crystal	symmetry	case	experiment	functional	result
Mg2CdZnTe4	Pmm2	+1.12% shear strain between [010] and [100]	-	TASK	computed smallest valence-to-conduction band gap at the same k-point 2.905 eV
Sc8S5O7	C2	-	-	evGW0@r²SCAN	computed smallest valence-to-conduction band gap at the same k-point 3.780 eV
ordered AlP0.4As0.6	I-4m2	biaxial ε_∥ = +2%, (110) plane	-	PBE0	computed smallest valence-to-conduction band gap at the same k-point 2.872 eV
Cs2TlVSe4	I-42m	-2.25% uniaxial strain along [110], other dimensions held	-	r²SCANh	computed smallest valence-to-conduction band gap at the same k-point 2.518 eV; elastic strain energy 1.292 meV per atom; stress along the uniaxial loading direction (positive for tension) -0.517 GPa
ordered In0.375Ga0.625P	R3m	-	-	PBE0-1/3+SOC	computed smallest valence-to-conduction band gap at the same k-point 2.841 eV
HfTi2SiC4	P3m1	+0.8% biaxial strain in the (0001) plane	-	HSE06	computed smallest valence-to-conduction band gap at the same k-point 1.618 eV
ordered Hf0.5Zr0.5O2	Pmmn	-	-	HSEsol	computed smallest valence-to-conduction band gap at the same k-point 5.814 eV
Na2LaBiTeS3	Pm	uniaxial strain ε = -0.5% along [001]	-	r²SCAN+rVV10+SOC	computed smallest valence-to-conduction band gap at the same k-point 1.750 eV
Ag2Cu2TiTe4	I-42m	biaxial ε_∥ = -0.75%, (001) plane	-	GGA-PBEsol	computed smallest valence-to-conduction band gap at the same k-point 1.045 eV
CSi7	I-42m	-	-	M11	computed smallest valence-to-conduction band gap at the same k-point 5.354 eV
AgAlSe2	R-3m	-	AgAlSe2 (I-42d): band gap = 2.55 eV	evGW0@r²SCAN	computed smallest valence-to-conduction band gap at the same k-point 2.655 eV
wolframite InNbO4	-	shear strain of +3% between the [100] and [010] directions	-	HSE06	computed smallest valence-to-conduction band gap at the same k-point 5.057 eV; elastic strain energy 1.920 meV per atom; shear stress 1.722 GPa